First-principles data

HISS run on tetragonal Hf2Pt9Bi (P4/mmm, No. 123) finished: D(E) averaged from about 0.4 eV below to about 0.4 eV above E_F = 0.257 states/eV per atom
PBEsol run on cubic MnFeNiGa (F-43m, No. 216) (remark: without LO-TO splitting) finished: maximum zone-center phonon frequency (no LO-TO splitting) = 262 1/cm
PBEsol run on KRuO3 (R-3m), (10-11) surface, 17.9 Å film finished: D(E) averaged from about 0.2 eV below to about 0.2 eV above E_F = 0.487 states/eV per atom
PBEsol+D3(BJ) run on monoclinic Ga3PAs2 (Cc, No. 9) (remark: doubtful: it includes the strain energy of another functional's geometry) finished: E_form = -0.29 eV atom⁻¹
HSE06 run on monoclinic La6Ru2Zn(010) surface (C2/m, No. 12), 7.8 Å thick film finished: work function = 2.84 eV
rev-vdW-DF2 run on tetragonal CaY2Ru (P4/mmm, No. 123) (remark: doubtful) finished: ⟨v_F⟩ = 2.709 10⁵ m/s
r2SCAN run on rhombohedral Be2Zn3S3Se2 (R3m, No. 160) finished: lattice constant a = 3.747 Å, c = 46.12 Å
r2SCAN+SOC run on La8AgGa2 (C2/m) finished: calculated band-gap energy = 0.00 eV
HSE06 run on orthorhombic BaNiO2 (Cmcm, No. 63) finished: calculated band-gap energy = 2.68 eV
PBEsol run on KMnSbI6 (P312), (11-20) surface, 7.6 Å film finished: valence band maximum below the vacuum level = 5.86 eV
r2SCAN+rVV10 run on rhombohedral Fe3Co4 (R-3m, No. 166), point defect Mn_Co (site 2 of 2), 1/16 substitution finished: D(E) averaged from about 0.4 eV below to about 0.4 eV above E_F = 0.479 states/eV per atom, spin polarisation in the vicinity of the Fermi level = -47.01 %, net μ_spin per cell = 65.52 Bohr magnetons, largest single-site spin moment (m_max) = 3.281 Bohr magnetons
rev-vdW-DF2 run on trigonal TaW3S2Se6 (P3m1, No. 156), point defect As_S (site 2 of 2), 1/6 substitution finished: D(E) averaged from about 0.4 eV below to about 0.4 eV above E_F = 0.330 states/eV per atom
HISS run on orthorhombic BaIrO2 (Cmcm, No. 63) finished: D(E) averaged from about 0.4 eV below to about 0.4 eV above E_F = 0.263 states/eV per atom
r2SCAN run on tetragonal Ag6Cu (I4/mmm, No. 139), point defect Au_Ag (site 1 of 3), 1/30 substitution finished: D(E) averaged from about 0.4 eV below to about 0.4 eV above E_F = 0.262 states/eV per atom
HSE06 run on TaMoSe4, sheet finished: valence band maximum below the vacuum level = 5.77 eV
TASK run on hexagonal lithium sodium carbonate (NaLiCO3) (P-62m, No. 189), point defect Cl_O (5-fold site), 1/18 substitution finished: net μ_spin per cell = 1 Bohr magnetons, largest single-site spin moment (m_max) = 0.312 Bohr magnetons
CHGNet 0.3.0 (machine-learned potential) run on SrCa3FePtO8 (Amm2) finished: mean atomic volume = 13.2 Å^3/atom
HSE12s run on hexagonal YH3O3(0001) surface, 8.7 Å thick film finished: valence band maximum below the vacuum level = 6.74 eV
MS-B86bl run on orthorhombic VSe5 (Cmcm, No. 63), sheet, 1 layer thick finished: work function = 4.27 eV
r2SCAN run on tetragonal ordered AlP0.75As0.25 (P-4m2, No. 115), point defect Si_Al (next to 4 P), 1/16 substitution finished: energy of substitution = 2.04 eV
r2SCAN+rVV10+SOC run on Cs2CaCd2Te4 (P-1), Rb substituting for Cs, 1 in 8 (remark: doubtful: it includes the strain energy of another functional's geometry) finished: energy of substitution = 0.19 eV
HSE12 run on orthorhombic TiCoAl4(010) surface (Amm2, No. 38), 3.9 Å thick film finished: calculated band-gap energy = 0.00 eV
r2SCAN+SOC run on rhombohedral In6GaSnP6 (R3, No. 146), large pair separation finished: pair interaction energy (negative = attractive) = -0.380 eV
PBEsol run on tetragonal Pt2Ni(001) surface (I4/mmm, No. 139), 11.0 Å thick film finished: calculated band-gap energy = 0.00 eV
HSE06 run on Cs2NaVO4 (P21/m), (010) surface, 6.1 Å film finished: electron affinity = 0.82 eV
r2SCAN run on USbSe (P4/nmm), (100) surface, 4.1 Å film finished: net magnetic moment μ = 1.00 Bohr magnetons per atom
r2SCAN+rVV10 run on NiCu5Al6 (Cmmm), (010) surface, 12.3 Å film finished: D(E) averaged from about 0.2 eV below to about 0.2 eV above E_F = 0.218 states/eV per atom
LDA run on cubic CoCuAl2(110) surface (Fm-3m, No. 225), 8.2 Å thick film (remark: doubtful: it includes the strain energy of another functional's geometry) finished: surface energy γ = 1.72 J/m2
HSE06 run on wurtzite indium arsenide (P6_3mc, No. 186), point defect Li_In, 1/18 substitution finished: calculated width of the largest electronic gap close to E_F = 0.521 eV, calculated energy of the lowest unoccupied state relative to the highest occupied state = 0.000 eV; vs experiment: InAs (wurtzite, P63mc): band gap = 0.44 eV (nanostructure, 300 K, polarized photocurrent spectroscopy)
HSE06 run on orthorhombic Sr2Ga3(001) surface (Cmcm, No. 63), 8.6 Å thick film finished: calculated band-gap energy = 0.00 eV
HSE06 run on triclinic CsAgRuBrCl5 (P1, No. 1) (remark: doubtful: it includes the strain energy of another functional's geometry) finished: formation energy referenced to the P312 phases of CsAgRuCl6 and CsAgRuBr6 = -35.60 meV per atom
r2SCAN run on orthorhombic CsAlSe2 (Ama2, No. 40) finished: lattice constant a = 6.124 Å, cell length b = 13.13 Å, c = 7.720 Å